DFT results

tetragonal Pd₂EuP₂ (I4/mmm) by r2SCAN meta-GGA -> shear modulus 54 GPa, Young's modulus 141 GPa
LiGaO2 (P3121) by HSE06 hybrid DFT -> theoretical least direct gap 4.93 eV [experimental value: LiGaO2 (Pna21): band gap = 5.6 eV (powder, optical band gap)]
monoclinic NbEuO₄ (P2/c) by r2SCAN meta-GGA -> density 6.74 g/cm³, energy above competing phases -86 meV/atom, cohesive energy 6.48 eV/atom
MnMo2N3 (P63/mmc) by r2SCAN meta-GGA -> energy of formation -0.6 eV per atom
CaAu7Si2 (Cmmm) by r2SCAN meta-GGA -> volume 18 Å³ per atom
chalcopyrite GaAgS₂ by r2SCAN+rVV10 -> net moment 0.0 μB per atom
orthorhombic AuSrTeF (Cmme) by r2SCAN+rVV10 -> volume 23 Å³ per atom
monoclinic SbSO₂F₅ (Cc) by r2SCAN+D4 -> energy of formation -2.0 eV per atom
monoclinic MoBr₂Cl (C2/c) by r2SCAN+U+rVV10 -> net moment 0.8 μB per atom
monoclinic MoVNaO₆ (Cm) by r2SCAN+rVV10 -> density 3.90 g/cm³, cohesive energy 5.58 eV/atom
hexagonal SnSeS (P6₃mc) by G₀W₀@r2SCAN -> least direct gap by G0W0 from r2SCAN 1.99 eV, excess of the least direct gap over the band gap by G0W0 from r2SCAN 0.34 eV
CaMn4O8 (Cm) by r2SCAN+U -> largest atomic moment 4.15 μB, magnetisation 1.13 T, lead of parallel spins over the best other order 6 meV per magnetic atom
tetragonal Sn₃AuBa (I4mm) by r2SCAN meta-GGA -> energy of formation -0.6 eV per atom
rhombohedral BaNa₄Te₃ (R3̄m) by DFT (PBE) -> energy of formation -1.2 eV per atom
monoclinic MgCu₂O₄ (P2/m) by r2SCAN meta-GGA -> density 5.12 g/cm³, energy above competing phases 113 meV/atom, cohesive energy 4.16 eV/atom, states at Fermi level 0.30 per eV per atom
NbWC2 (P-6m2) by DFT (PBE) -> density 11.31 g/cm³, energy above competing phases 219 meV/atom, cohesive energy 7.91 eV/atom, states at Fermi level 0.53 per eV per atom